DFT results

At the HSE06 level, Sr_Ti[0] in BaSrTi2O6 (Pm) (supercell of 30 atoms) shows a calculated widest gap near the Fermi level of 3.838 eV and a calculated gap between filled and empty levels of 3.838 eV. When Ba0.5Sr0.5TiO3 (alloy, Pm-3m) is measured, the optical gap is 3.05 eV (film, spin-coated at 5500 rpm on Si(100), annealed 850 C, reflectance Tauc plot).

At the PBE level, Ge_Al (4-fold site) in GaAlO3 (Cm) (16.7% Ge-doped) shows a calculated widest gap near the Fermi level of 2.218 eV and a calculated gap between filled and empty levels of 0.000 eV. When GaAlO3 (alloy, R-3c) is measured, the band gap is 6.45 eV (film, XPS energy-loss onset).

According to HSEsol, Li2PNO2 (Cmc21) has a calculated widest gap near the Fermi level of 7.443 eV and a calculated gap between filled and empty levels of 7.443 eV.

According to HSE06@PBE, anatase-type ZrO2 has a calculated widest gap near the Fermi level of 5.845 eV and a calculated gap between filled and empty levels of 5.845 eV. As measured, ZrO2 (phase not stated) has a band gap of 5.8 eV (indirect).

At the HSE06@PBE level, 2H-AuAlO2 shows a calculated widest gap near the Fermi level of 1.672 eV and a calculated gap between filled and empty levels of 1.672 eV.

At the HSE06@PBE level, Zn3S2Se (Imm2) shows a calculated widest gap near the Fermi level of 2.903 eV and a calculated gap between filled and empty levels of 2.903 eV.

At the PBEsol level, Mo_W (next to 6 Se) in WSeS (P-6m2) (sublattice concentration 1/12) shows a calculated widest gap near the Fermi level of 0.511 eV and a calculated gap between filled and empty levels of 0.511 eV. As measured, WSeS (P3m1) has an optical gap of 1.84 eV (film, 1 layer, photoluminescence band centre).

According to vdW-DF-cx, a neutral H interstitial in TiO2-II (Pbcn) (24-atom cell) has a calculated widest gap near the Fermi level of 2.646 eV and a calculated gap between filled and empty levels of 0.000 eV. When TiO2 (Pbcn) is measured, the band gap is 3.18 eV (powder, nanostructure, valence-loss EELS and UV-VIS diffuse reflectance).

At the HSE06 level, W3MoO12 (P4mm) shows a calculated widest gap near the Fermi level of 1.164 eV and a calculated gap between filled and empty levels of 1.164 eV.

At the rev-vdW-DF2 level, Cu2InGaO4 (Pmma) shows a calculated widest gap near the Fermi level of 0.601 eV and a calculated gap between filled and empty levels of 0.601 eV.

At the r2SCAN+D4 level, F_i[0] in MgSiO3 (C2/m) (supercell of 30 atoms) (remark: doubtful: the moment doesn't fit the electron count, so bands are partly filled on this k-mesh) shows a calculated widest gap near the Fermi level of 2.908 eV and a calculated gap between filled and empty levels of 0.000 eV. When undoped MgSiO3 (enstatite, Pbca) is measured, the band gap is 8.8 eV (300 K, normal-incidence specular reflectance).

At the rev-vdW-DF2 level, Ge_Te[0] (next to 6 Ge) in Sc2Ge2Te5 (P-3m1) (supercell of 36 atoms) shows a calculated widest gap near the Fermi level of 0.396 eV and a calculated gap between filled and empty levels of 0.000 eV.

According to HSE06, v_O[0] (site 6 of 6) in Hf3ZrO8 (Amm2) (supercell of 24 atoms) has a calculated widest gap near the Fermi level of 3.424 eV and a calculated gap between filled and empty levels of 2.227 eV.

At the r2SCAN level, Sb_Te (site 4 of 5) in Zn6SeTe5 (P3m1) (6.67% Sb-doped) shows a calculated widest gap near the Fermi level of 0.859 eV and a calculated gap between filled and empty levels of 0.000 eV.

At the PBE level, Sb_Te in a sheet of MoTe2 (12.5% Sb-doped) (remark: doubtful: the moment doesn't fit the electron count, so bands are partly filled on this k-mesh) shows a calculated widest gap near the Fermi level of 0.814 eV and a calculated gap between filled and empty levels of 0.000 eV.

According to HSE06, Sb substituting for Si (site 1 of 2) in GeSi3O8 (Cmmm) (1 in 6) has a calculated widest gap near the Fermi level of 3.348 eV and a calculated gap between filled and empty levels of 0.000 eV.